Computed values

| Formula | Symmetry | observed | Functional | Atomic volume [Å^3/atom] |
|---|---|---|---|---|
| V2TiHfSe8 | C2/m, No. 12 | - | r2SCAN+D3(BJ) | 21.9 |
| AgNi3C | Pm-3m, No. 221 | - | SevenNet-0 (machine-learned potential) | 11.3 |
| Al5Pd6 | Immm, No. 71 | - | PBEsol | 14.7 |
| Sc2Ir3RuAs4 | C222 | - | r2SCAN | 16.9 |
| Sn2GaIn6 | C2/m, No. 12 | - | PBEsol | 25.0 |
| hexagonal gadolinium sesquioxide | P-3m1, No. 164 | Gd2O3 (Ia-3): volume = 15.70 Å³/atom (diffraction) | PBEsol | 13.9 |
| CuBe | Pm-3m, No. 221 | volume = 9.82 Å³/atom (diffraction) | TM | 9.4 |
| ZnBeTe2 | I-42d, No. 122 | - | r2SCAN | 25.4 |
| Pt3Si | C2/m | - | r2SCAN | 14.9 |
| Co2Gd2B3C | P1, No. 1 | - | PET-OMat-S (machine-learned potential) | 13.5 |
| Ga2RhSr6 | P-62m, No. 189 | - | r2SCAN | 34.1 |
| Ag5Sn | C2/m | - | r2SCAN | 18.3 |
| BiCoLa4Sb | Amm2, No. 38 | - | HSE06 | 30.1 |
| Al2Cu3Te6 | R3, No. 146 | - | r2SCAN | 28.2 |
| Pt2Ni6Zr | Immm, No. 71 | - | EAM (force field) | 12.5 |
| Mg3Au2Ag2 | R-3m | - | MACE-MPA-0 (machine-learned potential) | 18.3 |